[LDA] VCoSi (F-43m), (110) surface, 11.5 Å film: workfunction = 4.71 eV
[r²SCAN] Au (Fm-3m), (110) surface, 5.7 Å film: workfunction = 4.98 eV; vs experiment: work function 5.2 eV (fcc, single crystal, (110) face)
[vdW-DF-cx] In (I4/mmm), (001) surface, 11.2 Å film: workfunction = 4.08 eV; vs experiment: In (I4/mmm): work function 4.12 eV
[PBE] C11b MoSi2, (110) facet, 11.4 Å film: workfunction = 4.16 eV; vs experiment: MoSi2 (I4/mmm): work function 4.5 eV (approximate mid-value of reported values)
[LDA] monoclinic CoGe, (100) facet, 16.9 Å film: workfunction = 4.80 eV
[PBEsol] Hf2N3Ti (Immm, No. 71), (001) facet, 4.7 Å film: workfunction = 3.69 eV
[optB88-vdW] AsPTa2 (Imm2, No. 44), (010) facet, 10.1 Å film: workfunction = 4.88 eV
[PBEsol] CoGeIrSi (P2_1, No. 4), (100) facet, 4.6 Å film: workfunction = 4.67 eV
[r2SCAN+rVV10] Te-I, (0001) facet, 8.0 Å film: workfunction = 5.08 eV; vs experiment: Te (P3121): work function 4.8 eV (approximate value)
[PBE] Ti2CoPtSi2 (P21/m), (010) surface, 3.7 Å film: workfunction = 4.41 eV
[PBE] ε-Ag3Sn, (100) facet, 4.9 Å film: workfunction = 4.33 eV
[PBE] PtSiZr (F-43m, No. 216), (110) facet, 6.5 Å film: workfunction = 3.89 eV